{"formula": "rock salt CaSe", "sg": "#225", "xc": "DFT (PBEsol)", "volume [Å³/atom]": 25.3}
{"formula": "Al₂GaP₂As", "sg": "#156", "case": "+1% biaxial strain in the (0001) plane", "xc": "DFT (PBEsol)", "volume [Å³/atom]": 21.5}
{"formula": "L10 AlTi", "xc": "DFT (PBEsol)", "volume [Å³/atom]": 15.8}
{"formula": "rock salt NaBr", "case": "+3% biaxial strain in the (111) plane", "xc": "r2SCAN meta-GGA", "volume [Å³/atom]": 27.0, "expt.": "unstrained NaBr (Fm-3m): volume = 26.65 Å³/atom (305 K, diffraction)"}
{"formula": "cubic CeO₂", "xc": "DFT (PBEsol)", "volume [Å³/atom]": 13.1, "expt.": "volume = 13.20 Å³/atom (diffraction)"}
{"formula": "MgPb₂Se₂Te", "sg": "#139", "xc": "PET-MAD-S 1.6 (machine-learned potential)", "volume [Å³/atom]": 28.5}
{"formula": "cubic SrF2", "sg": "Fm-3m", "case": "-1.2% biaxial strain in the (001) plane", "xc": "PET-OMat-S (machine-learned potential)", "volume [Å³/atom]": 16.6, "expt.": "unstrained SrF2 (Fm-3m): volume = 15.54 Å³/atom (diffraction)"}
{"formula": "rock salt MgS", "xc": "DFT (PBEsol)", "volume [Å³/atom]": 17.4, "expt.": "volume = 17.61 Å³/atom (diffraction)"}
{"formula": "ordered Mg₀.₅Cd₀.₅S", "sg": "#156", "xc": "DFT (PBEsol)", "volume [Å³/atom]": 23.7}
{"formula": "AlSrGeH", "sg": "#156", "case": "-1% biaxial strain in the (0001) plane", "xc": "DFT (PBEsol)", "volume [Å³/atom]": 18.5}
{"formula": "Ba4S3O", "sg": "Pm-3m", "xc": "DFT (PBEsol)", "volume [Å³/atom]": 29.5}
{"formula": "Cu", "xc": "r2SCAN meta-GGA", "volume [Å³/atom]": 11.4, "expt.": "volume = 11.81 Å³/atom (diffraction)"}
{"formula": "Ca₂N", "sg": "#166", "case": "at 3 GPa", "xc": "DFT-LDA", "volume [Å³/atom]": 20.7, "expt.": "Ca2N (R-3m) at ambient pressure: volume = 24.02 Å³/atom (298 K, diffraction)"}
{"formula": "δ-TiH2", "sg": "Fm-3m", "case": "at 4.5 GPa", "xc": "SCAN", "volume [Å³/atom]": 6.9, "expt.": "TiH2 (Fm-3m) at ambient pressure: volume = 7.42 Å³/atom (diffraction)"}
{"formula": "CaO", "case": "at 8 GPa", "xc": "rigid-ion Morse (force field)", "volume [Å³/atom]": 12.9, "expt.": "CaO (Fm-3m) at ambient pressure: volume = 13.91 Å³/atom (diffraction)"}
{"formula": "PdK₂Br₄", "sg": "#123", "case": "+1% uniaxial strain along [001]", "xc": "DFT (PBEsol)", "volume [Å³/atom]": 33.3, "expt.": "unstrained PdK2Br4 (P4/mmm): volume = 33.79 Å³/atom (diffraction)"}